When AlN (P63mc) is measured, the electronic permittivity is 4.6 and the refractive index is 2.2 (wurtzite, 300 K).
Task: estimate the r2SCAN+D4 result for 2H-aluminum nitride.
Answer: lowest zone-center optical phonon frequency (negative if imaginary) 249.8 1/cm, ⟨ε∞⟩ 4.188, direction-averaged n(0) 2.046 and birefringence Δn (ne − no) 0.049

Task: estimate the DFT (PBE) result for trigonal Pb3SSe2 (space group P-3m1) (remark: doubtful).
Answer: hole effective mass mh* harmonically averaged over directions 0.126 m0

In experiments on ScN (Fm-3m), the bulk modulus is 221 GPa (powder, synchrotron XRD in a diamond anvil cell to 53.9 GPa).
Q: What does DFT (PBE) give for cubic scandium nitride?
A: The bulk elastic modulus is 200 GPa.

Q: What does vdW-DF give for tetragonal CoPtNi2 (space group P4mm)?
A: The density of electronic states g(E) within roughly 0.2 eV on either side of the Fermi level is 1.323 states/eV per atom, the mean carrier speed at the Fermi energy is 2.753 10⁵ m/s, the spin polarisation of the electronic states near the Fermi level is -70.17 % and the maximum local spin moment is 1.757 μ_B.

Q: What does DFT (PBE) give for trigonal BaSr2MgGe2O8 (space group P-3m1) (with the lattice vectors of BaSr2MgSi2O8)?
A: The theoretical VBM–CBM gap is 4.0 eV.

In the lab, Mn3Sn (P63/mmc) shows an ordered moment of 3 μB (for Mn, by neutron diffraction).
Task: estimate the revTPSS result for Mn3Sn (space group P63/mmc) (spins ferromagnetic).
Answer: maximum local spin moment 1.722 μ_B

Q: What does MACE-MPA-0+D3(BJ) (machine-learned potential) give for monoclinic Cu4In3GaO8 (space group C2/m)?
A: The bulk elastic modulus is 124 GPa.

Task: estimate the DFT (PBEsol) result for AuBiS2 (space group P3m1) (at 6 GPa).
Answer: average volume per atom 23 A^3/atom

Q: What does MACE-MPA-0 (machine-learned potential) give for triclinic Li4SnO4 (space group P-1)?
A: The bulk elastic modulus is 74 GPa.

Q: What does DFT (PBEsol) give for trigonal ordered Mg0.5Zn0.5Se (space group P3m1) (ε_biax = -1.6% in the (0001) plane)?
A: The E_strain is 4.405 meV per atom.

Q: What does MACE-MPA-0+D3(BJ) (machine-learned potential) give for tetragonal ordered NaCl0.75Br0.25 (space group I4/mmm) (ε_biax = +1.5% in the (100) plane)?
A: The average volume per atom is 23 A^3/atom.

Q: What does DFT (PBEsol) give for tetragonal Mn2CoPd (space group P4/mmm) (+2% axial strain in the [001] direction)?
A: The lattice parameter a is 2.902 Å, the c-axis length is 6.123 Å, the density is 8.863 g/cm^3, the ⟨dNN⟩ is 2.521 Å, the shortest Co–X distance (X in the first shell) is 2.479 Å and the maximum first-shell Co–neighbour separation r_max is 2.479 Å.

When unstrained TiTe2 (P-3m1) is measured, the volume is 26.76 Å³/atom (diffraction).
Task: estimate the PBE+D3(BJ) result for CdI2-type titanium ditelluride (-1.2% axial strain in the [1-100] direction).
Answer: average volume per atom 25 A^3/atom

Task: estimate the DFT (PBEsol) result for cubic Pt2Hg2O7 (space group Fd-3m) (remark: doubtful: it includes the strain energy of another functional's geometry).
Answer: ΔHf -0.5 eV/atom

Q: What does MACE-MPA-0 (machine-learned potential) give for orthorhombic Th2ZnN3 (space group Immm)?
A: The ΔHf is -1.2 eV/atom.

Q: What does PET-OMat-S (machine-learned potential) give for TiCo2Be (space group Fm-3m) (+1.5% biaxial strain in the (110) plane)?
A: The average volume per atom is 11 A^3/atom.